Computed values

In experiments on Ni3TeO6 (R3), a = 5.109, c = 13.767 Å (292 K, diffraction).
Q: What does DFT (PBEsol) give for Ni3TeO6 [R3] (remark: not the ground state)?
A: The density is 6.498 g/cm3, the ⟨d_NN⟩ is 1.981 Å, the a-axis length is 5.088 Å and the unit cell dimension c is 13.67 Å.